| formula | space group | theory | volume [Å^3/atom] | experiment |
|---|---|---|---|---|
| Cs2AgNbS4 | I-4 | r²SCAN+rVV10 | 31.4 | Cs2AgNbS4 (Fddd): volume = 32.21 Å³/atom (diffraction) |
| monoclinic TlAuTe₃ | C2/c | r²SCAN+rVV10 | 32.1 | - |
| rhombohedral Fe₂Co₂Ni | R3̄m | DFT-r2SCAN | 11.3 | - |
| rhombohedral Cs₃(B₁₂H₁₂)Br | R3̄m | DFT-r2SCAN | 13.4 | - |
| Li2W2O7 | Imm2 | DFT-PBE | 35.4 | Li2W2O7 (P-1): volume = 12.26 Å³/atom (diffraction) |
| W2MoTe6 | Cm | r²SCAN+rVV10 | 26.0 | - |
| orthorhombic CaFeO₂Br | Cmcm | r²SCAN+rVV10 | 15.9 | - |
| orthorhombic Mo₂BP | Amm2 | DFT-r2SCAN | 12.3 | - |
| tetragonal Nb₂OsSb₇ | I4/mmm | DFT-r2SCAN | 22.9 | - |
| orthorhombic MnFeS₂ | Pmn2₁ | DFT-r2SCAN | 20.8 | - |
| Mn2NiCuAs2 | P-4m2 | DFT-r2SCAN | 15.6 | - |
| vaterite-type yttrium borate | C2/c | DFT-HSE06 | 10.8 | YBO3 (Cmcm): volume = 10.89 Å³/atom (diffraction) |
| orthorhombic dysprosium chromite (DyCrO₃) | Pnma | DFT-PBE | 11.1 | volume = 10.97 Å³/atom (diffraction) |
| trigonal Ba₂₀Er₉NbO₃₆ | P3̄ | DFT-r2SCAN | 17.9 | - |
| tetragonal GdRu₄Si₃B | P4/nmm | DFT-PBE | 14.0 | - |
| monoclinic BaSrPb₂O₆ | P2₁/m | DFT-r2SCAN | 15.3 | - |